Compound, Space group, System, Method, Remark, Cell volume per atom [Å^3/atom], measured
Cs₃KCu₃Ag, "Pmm2, No. 25", -, DFT (r2SCAN), -, 38, -
Ag2HfSeTe2, Cmc21, -, PET-OMat-S (machine-learned potential), -, 26, -
W₂GeSi₃, "P4mm, No. 99", -, r2SCAN+SOC, -, 14, -
Mg₂InSbN₄, "Pmn2₁, No. 31", -, SevenNet-0 (machine-learned potential), -, 14, -
AuCd, "P4/mmm, No. 123", -, TM, -, 18, AuCd (Pm-3m): volume = 18.30 Å³/atom (diffraction)
Al₃PO₇, "R3m, No. 160", -, DFT (r2SCAN), -, 10, -
KTlPbI₄, "Cm, No. 8", -, hybrid DFT (HSE06), -, 45, -
Zr₂SnSSe₅, "P3m1, No. 156", -, rVV10, -, 26, -
MgHgPb₂P₄, "I4̄, No. 82", -, PET-OMAD-S (machine-learned potential), -, 26, -
Ta4AlGa3B4, Cm, -, DFT (PBEsol), doubtful: it relaxed to a cell whose proportions differ from the given one's by over 8%, 12, -
Ti5NbN6, P-3m1, -, GFN1-xTB (tight binding), -, 9, -
YZrIr₂Al, "I4̄m2, No. 119", +1.2% [001] uniaxial strain, HSEsol+SOC, -, 19, -
V₂IrCu, "P4/mmm, No. 123", -, SG4, -, 13, -
Sn₄SiGe₅, "Imm2, No. 44", -1% (010) biaxial strain, DFT (PBEsol), -, 27, -
CuGaSeTe, I212121, -, hybrid DFT (HSE06), -, 25, -
Y₂ScPt₆Pd₃, "C2/m, No. 12", -, r2SCAN+SOC, -, 17, -
RbCuCl2, C2/m, -, DFT (r2SCAN), -, 40, -
Pd₃Cu₂Ge, "Cmmm, No. 65", -, DFT (r2SCAN), -, 14, -
Tl₂HSeBr, "P2₁/m, No. 11", -, r2SCAN+rVV10, -, 27, -
Zr2ZnC, R-3m, -, PET-MAD-S 1.6 (machine-learned potential), -, 17, -
SrNiF6, R-3m, -, r2SCAN+rVV10, -, 12, volume = 12.02 Å³/atom (diffraction)
CuAg₂In, "I4/mmm, No. 139", -, r2SCAN+rVV10, -, 17, -
nickel nitride, "P6₃22, No. 182", -, DFT (r2SCAN), -, 10, -
In₂Ga₅P₇, "R3m, No. 160", -, HSEsol, -, 21, -
Na2CdO2, I4/mmm, -, DFT (PBEsol), -, 15, -
rock-salt InN, Fm-3m, +1% uniaxial strain along [111], PET-OMAD-S (machine-learned potential), -, 13, unstrained InN (P63mc): volume = 15.39 Å³/atom (diffraction)
Ti₂PtAl₃, "R3̄m, No. 166", -, DFT (PBEsol), -, 15, -
NaH2N, Cm, -, PET-OMAD-S (machine-learned potential), -, 10, NaH2N (Fddd): volume = 11.79 Å³/atom (diffraction)
Co₂NiAl₃, "P4/mmm, No. 123", -, DFT (r2SCAN), -, 11, -
SnGe₇Si₄, "P1, No. 1", -0.8% (001) biaxial strain, MACE-MPA-0 (machine-learned potential), -, 23, -
Sr₂AsCl, "R3̄m, No. 166", -, DFT (PBEsol), -, 30, -
ZnCd₃As₄O₁₄, "C2, No. 5", -, hybrid DFT (HSE06), -, 13, -